DFT results

PBE+D3(BJ) gives a 2D sheet of MoSeTe [No. 164] (number of layers: 4) a VBM depth below vacuum of 4.13 eV.
PBEsol gives the RuIr(11-20) surface [No. 166] (film thickness 6.7 Å) a surface energy σ of 3.41 J/m2.
PBEsol predicts that the (111) surface of Co [Fm-3m] (4.0 Å film) has a WF of 5.15 eV. In the lab, Co (fcc, Fm-3m) shows a work function of 5 eV.
PBEsol predicts that the Mn2NiZn(110) surface [No. 123] (film thickness 6.1 Å) has a surface energy σ of 1.84 J/m2.
PBE+D3(BJ) predicts that HfSSe [No. 160] has a cell parameter a of 3.562 Å, a lattice parameter c of 18.56 Å, a density ρ of 7.073 g/cm³, a mean distance to the closest neighbouring atom of 2.595 Å and an average interlayer spacing of 6.185 Å.
rev-vdW-DF2 gives the (100) surface of Zn2Al5 [C2/m] (9.4 Å film) a density of states N(E) averaged over approximately EF ± 0.2 eV of 0.437 states/eV per atom.
PBE0@PBE predicts that MgZnTe2 [No. 156] has a calculated direct gap Eg,dir of 2.710 eV.
PET-MAD-S 1.6 (machine-learned potential) predicts that Ba2HF3 [No. 160] has a formation energy per atom of -3.33 eV per atom.
PBE gives LaYTaNbO8 [No. 3] (remark: doubtful) an electron effective mass of 2.92 m_e.
r2SCAN gives AlInB2N4 [No. 8] (remark: doubtful: the cell and its end members may not have kept one structure) a ΔH_mix relative to AlBN2 (Cm) and InBN2 (Cm) of 23.62 meV atom⁻¹.
LDA gives the LaGa2(10-11) surface [No. 191] (film thickness 5.7 Å) (remark: doubtful: it includes the strain energy of another functional's geometry) a surface energy σ of 1.06 J/m2.
PW91 predicts that SiGe3 [No. 8] (remark: doubtful: it includes the strain energy of another functional's geometry) has an alloy formation energy referenced to the C2/m phases of silicon and germanium of 7.531 meV atom⁻¹.
PBEsol predicts that the In_As[0] defect in In2Ga2P3As [No. 25] (supercell of 32 atoms) has an avg. 1NN radial relaxation around the defect (+ outward, − inward) of 0.076 Å and a largest atomic shift in the host crystal of 0.342 Å.
AM05 gives nitratine (NaNO3) [R-3c] a calculated widest DOS gap near the Fermi level EF of 3.061 eV and a calculated HOMO-LUMO energy gap ΔEHL of 3.061 eV.
PBE gives a 2D sheet of InSb3Te6 [No. 8] (number of layers: 2) a calculated direct gap Eg,dir of 0.510 eV.
SevenNet-l3i5 (machine-learned potential) predicts that cubic Na3SbS4 has a cell volume per atom of 23.6 A^3/atom. As measured, Na3SbS4 (P-421c) has a volume of 23.39 Å³/atom (diffraction).
vdW-DF-C09 predicts that Y2ScAl2InN6 [No. 12] has a calculated electronic band gap of 0.98 eV.
PET-OMat-S (machine-learned potential) gives the (11-20) surface of InGaSe3 [R3c] (13.6 Å film) a surface energy σ of -0.23 J/m2.
PBEsol predicts that the H_i[0] defect in In2GaN3 [No. 156] (36-atom supercell, elemental reference states) has a ΔEf of 0.63 eV.
PBE+D3(BJ)-ATM+SOC predicts that the V_Y[0] defect (next to 3 Mg and 9 Y) in MgY [No. 187] (supercell of 24 atoms) has a density of states N(E) averaged over approximately EF ± 0.4 eV of 1.050 states/eV per atom.
PBEsol predicts that TaMo2SbN2 [No. 99] (remark: doubtful: the cell is unstable against strain in DFT) has a second-order elastic constant C11 of 451.6 GPa, a second-order elastic constant C12 of 102.4 GPa, a second-order elastic constant C13 of 164.5 GPa, a second-order elastic constant C33 of 221.4 GPa and a second-order elastic constant C44 of -123.0 GPa.
LDA predicts that the SnSiO4(100) surface [No. 31] (film thickness 4.4 Å) has a surface energy σ of 2.18 J/m2.
r2SCAN gives the Li2AuNiO4(100) surface [No. 119] (film thickness 8.6 Å) a WF of 5.14 eV.
PBEsol predicts that the Ge_Si[0] defect in Ni4GeSi [No. 31] (24-atom supercell, elemental reference states) has a ΔEf of 0.76 eV.